Benchmark for K2UF6 (P-62m)

Volume
- calculated, TPSSh: 15.75 Å³/atom
- calculated, PET-OMat-S (machine-learned potential): 16.06 Å³/atom
- calculated, GGA-PBEsol: 15.18 Å³/atom
- calculated, r2SCAN+U: 15.32 Å³/atom
- calculated, HISS: 15.5 Å³/atom
- calculated, SevenNet-0 (machine-learned potential): 16.07 Å³/atom
- calculated, BEEF-vdW: 16.48 Å³/atom
- calculated, HSE: 15.63 Å³/atom
- calculated, r2SCAN+rVV10: 14.97 Å³/atom
- calculated, r²SCAN: 15.29 Å³/atom
- calculated, LDA+U: 14.32 Å³/atom
- expt.: 15.49 Å³/atom (diffraction)